Crystal	Symmetry	Case	Functional	Remark	Cell volume per atom [Å3/atom]	lab value
hexagonal Pd$_{2}$Ge	P6$_{3}$/mmc	-	DFT (PBEsol)	-	15	-
trigonal ZnCd$_{2}$S$_{2}$Se	P3m1	uniaxial strain ε = +3.6% along [11-20]	Stillinger-Weber (force field)	-	25	-
Sc6AlInN8	P2/m	-1% uniaxial strain along [010]	DFT (PBE)	-	11	-
orthorhombic ordered MoS$_{0.5}$Se$_{1.5}$	Pmn2$_{1}$	ε$_{biax}$ = -0.8% in the (001) plane	rev-vdW-DF2	-	20	-
Janus SnSSe	P3m1	at 1 GPa	PET-OMAD-S+D3(BJ) (machine-learned potential)	-	22	-
Mg3Sb	Pm-3m	-	DFT (PBEsol)	-	22	-
orthorhombic ZrSiGe$_{2}$	Amm2	-	PET-OMat-S (machine-learned potential)	-	21	-
Ag	Fm-3m	-	DFT (PBE)	-	18	volume = 17.05 Å³/atom (293 K, diffraction)
hexagonal SnNiLaH$_{2}$	P6$_{3}$/mmc	uniaxial strain ε = +3% along [0001]	DFT (PBE)	-	15	-
Co4Pt2TiNiAl8	Imm2	-	PET-MAD-S 1.6 (machine-learned potential)	-	13	-
rhombohedral ordered CdSe$_{0.5}$Te$_{0.5}$	R3m	-	DFT (PBEsol)	-	31	-
trigonal NbTiCrN$_{3}$	P-3m1	uniaxial strain ε = +1.2% along [0001]	DFT (PBEsol)	-	9	-
hexagonal MnNBr	P-6m2	-	DFT (LDA)	not the ground state	17	-
ScZrGa2	Pmmm	+2% biaxial strain in the (001) plane	DFT (PBEsol)	-	18	-
TiSn2GeO8	Cmm2	-	DFT (PBE)	-	11	-
orthorhombic ordered Mg$_{0.5}$Cd$_{0.5}$Se	Amm2	-	PET-OMat-S (machine-learned potential)	-	28	-
rhombohedral ordered AlAs$_{0.5}$Sb$_{0.5}$	R3m	uniaxial strain ε = -4.5% along [0001]	DFT (PBEsol)	-	25	-
trigonal Mg$_{3}$S$_{2}$Se	P-3m1	-	MACE-MPA-0+D3(BJ) (machine-learned potential)	-	18	-
rhombohedral CoAl (cobalt monoaluminide)	R-3m	-	RPBE	-	13	-
trigonal ordered Mg$_{0.5}$Zn$_{0.5}$O	P-3m1	uniaxial strain ε = +2.4% along [11-20]	PET-MAD-S 1.6 (machine-learned potential)	-	10	-
orthorhombic Ti$_{6}$TaZrSi$_{8}$	Pmm2	-	SevenNet-l3i5 (machine-learned potential)	-	15	-
trigonal ordered Hg$_{0.375}$Zn$_{0.625}$Se	P3m1	-	DFT (PBE)	-	26	-
tetragonal SnHfPb$_{2}$O$_{6}$	I4/m	-	MACE-MPA-0 (machine-learned potential)	-	14	-
rhombohedral ordered Ga$_{0.5}$Al$_{0.5}$P$_{0.5}$As$_{0.5}$	R3m	ε$_{biax}$ = +0.5% in the (11-20) plane	DFT (LDA)	-	21	-